Calculated properties

hexagonal Ni₂Sr in P6/mmm (element: Ni) was studied in r2SCAN, where its average screening-induced shift of the nickel 2p3/2 level equals -0.24 eV. tetragonal ordered Cs₀.₅Li₀.₅Br in P4/nmm was studied in r2SCAN+rVV10, where its average volume per atom equals 32.3 Å^3/atom. Within HSE06, orthorhombic SiS2 in Ibam is found to have a calculated bandgap energy of 4.02 eV. rock-salt SnSb in Fm-3m was studied in r2SCAN+rVV10, for the best-conducting or the mean polarisation, where its photon energy at which the imaginary part of the interband dielectric function reaches 1 (highest-conductivity polarization or polarization average) equals 0.61 eV and its lowest plasmon excitation energy (polarization-averaged or polarized along the best-conducting direction) equals 4.96 eV. Within r2SCAN, cubic lithium aluminum tetrafluoride (LiAlF₄) in F-43m is found to have a clamped-ion dielectric permittivity ε(∞) of 1.41, a wavenumber of the lowest optical phonon at the Γ point of 15 cm⁻¹ and a max. Gamma-point phonon frequency (incl. LO/TO splitting) of 847 cm⁻¹. Within r2SCAN+rVV10, monoclinic TaO₄Cl in P2 is found to have a formation energy of -1.63 eV atom⁻¹. cubic ZnCuZr₂ in Fm-3m was studied in PBEsol, where its average volume per atom equals 17.3 Å^3/atom. orthorhombic Cd₂BF₄As in P2₁2₁2₁ was studied in HSE06, where its calculated Eg^dir equals 2.92 eV. CrP2 in C2/m was studied in r2SCAN+rVV10, where its maximum plasma energy ħω_p equals 3.03 eV and its ωp,max/ωp,mid equals 1.7. tetragonal BiSc₂ in I4/mmm was studied in PBE, where its calculated density equals 6.65 g/cc, its energy relative to competing phases equals 39 meV/atom, its cohesive energy per atom equals 4.11 eV atom⁻¹ and its D(EF) equals 1.41 per eV per atom. In experiments on NaBiF6 (R-3), the volume is 16.36 Å³/atom (diffraction). rhombohedral sodium hexafluorobismuthate (NaBiF₆) in R-3 was studied in r2SCAN, where its average volume per atom equals 15.7 Å^3/atom. anti-ReO3-type trisodium nitride was studied in r2SCAN+rVV10, where its formation energy equals 0.19 eV atom⁻¹.